CuAsF5 in C2/c; rVV10 (remark: not the ground state); atomic volume: 13.6 A^3/atom
corundum-type Ga2O3, Pd incorporated on the Ga sublattice (Pd(Ga)), site fraction 1/16; hybrid DFT (HSE06); a-axis length: 5.010 Å; cell parameter along the c axis: 13.49 Å; average nearest-neighbor distance at the 6-coordinate dopant site: 2.072 Å; change in average atomic volume: 1.198 %
SnHfSi2O8 in Cmmm, #65, neutral Hf-on-Sn antisite defect (Hf(Sn)), vs. pure elements, 48 atoms/cell; OFR2 (remark: doubtful: it includes the strain energy of another functional's geometry); defect formation enthalpy ΔHf: -5.57 eV
CuLaO3 in Ama2, #40; hybrid DFT (HSE06); calculated widest gap in the density of states around EF: 2.472 eV; calculated HOMO-LUMO gap: 2.472 eV
PtRhGe in F-43m, #216, Pd incorporated on the Rh sublattice (Pd(Rh)), site fraction 1/8; r²SCAN+rVV10; near-Fermi-level density of states (DOS, window half-width ≈ 0.4 eV): 0.303 states/eV per atom
Ga4PdSc5 in P4/mmm, #123; DFT (r2SCAN); near-Fermi-level density of states (DOS, window half-width ≈ 0.4 eV): 0.496 states/eV per atom
MgHfZn2 in Fm-3m, (110) surface, 6.9 Å film; hybrid DFT (HSE06); near-Fermi-level density of states (DOS, window half-width ≈ 0.2 eV): 0.402 states/eV per atom
Mg2HgSeSTe in Cm, #8; r²SCAN+D3(BJ); hole effective mass (harmonic mean over directions): 0.248 m_e
(010) beta-GaAgO2 surface, 10.6 Å thick; EV93; calculated direct band gap: 0.896 eV; vs expt.: bulk GaAgO2 (Pna21): band gap = 2.19 eV (powder)
TlRbI2 in R3m, #160; hybrid DFT (HSE06); a-axis length: 5.039 Å; cell parameter along the c axis: 26.37 Å
Ti2GaC MAX phase in P63/mmc, Ir substituting for Ga, 1 in 8; DFT (r2SCAN); substitutional energy: 0.95 eV
(100) CuNa2CsS2 surface in I4/mmm, #139, 7.4 Å thick; HSE12 (remark: doubtful: the cells may differ in a second way, such as a distortion that only some of them made, so their differences needn't come from the stated change); ionization potential: 4.59 eV
(100) Cr4Mo surface in I4/m, #87, 9.7 Å thick; DFT (LDA) (remark: doubtful: it includes the strain energy of another functional's geometry); specific surface energy: 3.55 J/m2
(100) Bi2Te2Se surface in P21/m, #11, 12.3 Å thick; DFT (PBEsol); E_vac − E_CBM: 4.62 eV
Cs3SbTe3 in R3m, #160; hybrid DFT (HSE06); calculated widest gap in the density of states around EF: 2.026 eV; calculated HOMO-LUMO gap: 2.026 eV
(10-10) Ga3In2NiY3 surface in P-62m, #189, 6.1 Å thick; DFT (r2SCAN); average distance from each atom to its closest neighbor: 2.722 Å; height difference between the highest and lowest nuclei in the film: 4.762 Å; minimum distance between any two atoms: 2.611 Å
Sn2Co2CuAg3 in R-3m, #166, neutral Cu-on-Co antisite defect (Cu(Co)), vs. pure elements, 32 atoms/cell; PET-OMat-S (machine-learned potential); defect formation enthalpy ΔHf: -0.29 eV
Ba2Sr2Ca3 in R-3m, neutral Sr-on-Ca antisite (next to 2 Ba and 6 Sr), 28-atom cell, from the pure elements; PET-MAD-S 1.6 (machine-learned potential); defect formation enthalpy ΔHf: -0.03 eV
Sc4Se3Te3 in C2/m; r²SCAN+D3(BJ); atomic volume: 26.8 A^3/atom
SiS2 in P21/c, #14, In incorporated on the Si sublattice (In(Si)), with 12.5% indium; HSE06+D3(BJ); calculated widest gap in the density of states around EF: 2.616 eV; calculated HOMO-LUMO gap: 0.608 eV; M_tot per cell: 1 μB; largest local spin magnetic moment μ_spin: 0.319 μB
(11-20) Al4Cu2Ti surface in R3m, #160, 7.0 Å thick; hybrid DFT (HSE06); E_vac − EF: 3.90 eV
Y2BaO4 in Fd-3m, #227; SevenNet-0 (machine-learned potential); polycrystalline shear modulus in the Voigt-Reuss-Hill approximation: 29.38 GPa; Hill Young's modulus EH: 80.28 GPa; C11: 119.7 GPa; C12: 90.13 GPa; C44: 46.45 GPa; Poisson's ratio (Voigt–Reuss–Hill average): 0.366; vs expt.: Y2BaO4 (orthorhombic, Pnma): Young's modulus = 108 GPa
Zr4ScN in P-1, #2, neutral native Zr interstitial (Zr(i)), vs. pure elements, 36 atoms/cell; r²SCAN+SOC (remark: doubtful: it includes the strain energy of another functional's geometry); defect formation enthalpy ΔHf: 2.70 eV
(110) Al4Ni3Ru surface in P4/mmm, #123, 10.4 Å thick; DFT (r2SCAN); specific surface energy: 1.87 J/m2
TlLuS2 in R-3m, #166; hybrid DFT (HSE06); calculated widest gap in the density of states around EF: 1.783 eV; calculated HOMO-LUMO gap: 1.783 eV
BiIn3Te4 in I4/mmm, #139, neutral Bi-on-In antisite defect (Bi(In)) (site 2 of 2), vs. pure elements, 32 atoms/cell; PET-OMat-S (machine-learned potential); defect formation enthalpy ΔHf: 0.18 eV
TiPtTe4 in P-3m1, Bi substituting for Te (next to 3 Ti), 1 in 16; DFT (r2SCAN) (remark: doubtful); near-Fermi-level density of states (DOS, window half-width ≈ 0.4 eV): 0.359 states/eV per atom
PdZrAs2 in P4/nmm, (100) surface, 13.5 Å film; hybrid DFT (HSE06); calculated E_gap: 0.00 eV
Au3Cu in R-3m, (11-20) surface, 7.1 Å film; hybrid DFT (HSE06); near-Fermi-level density of states (DOS, window half-width ≈ 0.2 eV): 0.228 states/eV per atom
Heusler InNi2U; DFT (r2SCAN); ΔHf: -0.07 eV per atom
(001) MnBa2O4 surface in I4/mmm, #139, 13.1 Å thick; hybrid DFT (HSE06) (remark: not the ground state); magnetization M: 0.43 Bohr magnetons per atom
A15 Nb3Si in Pm-3n, Cd substituting for Nb, 1 in 24; hybrid DFT (HSE06); near-Fermi-level density of states (DOS, window half-width ≈ 0.4 eV): 0.645 states/eV per atom